crystal & space group & case & lab value & functional & volume per atom [Å3/atom] \\
\hline
monoclinic Na4MgAl2SnO8 & C2 & - & - & r²SCAN & 10.3 \\
InBrCl2 & C2/m & - & - & r2SCAN+rVV10 & 27.9 \\
tetragonal Co16OsPt15 & P4/mmm & - & - & r²SCAN & 13.3 \\
rhombohedral TlRh15(BO3)16 & R-3 & - & - & B3LYP & 9.4 \\
monoclinic Mg3Be4Te7 & C2 & - & - & r²SCAN & 27.0 \\
monoclinic Zr8Ni32Si16C & C2/m & spin-restricted & - & r²SCAN & 12.4 \\
rhombohedral CaBe11Se12 & R-3c & - & - & HSE & 18.6 \\
rhombohedral ordered MgSe0.5S0.5 & R-3m & - & - & r2SCAN+rVV10 & 18.9 \\
Mg2BeB5 & R-3m & - & - & r²SCAN & 8.9 \\
monoclinic Ba5Ta4O14 & C2/m & - & - & r²SCAN & 15.1 \\
cubic Ti4P3 & I-43d & - & volume 14.65 Å³/atom (diffraction) & r²SCAN & 14.5 \\
tetragonal K2MgIr8Al5Ge2 & I4/mmm & - & - & r2SCAN+rVV10 & 16.9 \\
Fe6Rh7Ga & R-3 & - & - & r²SCAN & 13.4 \\
tetragonal ordered Ba0.5Sr0.5Te & P4/mmm & - & - & r2SCAN+rVV10 & 40.3 \\
Th3PaC4 & R-3m & - & - & r2SCAN+rVV10 & 18.5 \\
monoclinic TaW2ReS8 & Cm & - & - & vdW-DF3-opt2 & 18.0 \\
In11(CN2)3N9 & P31m & - & - & r²SCAN & 15.9 \\
Zr12Ta5C16O2 & P-3m1 & - & - & r²SCAN & 12.4 \\
orthorhombic Rb6Cu3MnTa2Se4S8 & Fddd & - & - & r²SCAN & 29.1 \\
HfW3Cl10 & C2/m & - & - & r2SCAN+rVV10 & 27.1 \\
tetragonal RbCaAs & P4/nmm & - & - & r2SCAN+rVV10 & 34.4 \\
Mg4V5O9 & P-31m & - & - & r²SCAN & 9.6 \\
tetragonal MnAlN2 & I-42d & - & - & r²SCAN & 10.9 \\
monoclinic Cu2VI5 & Cm & - & - & r²SCAN & 32.0 \\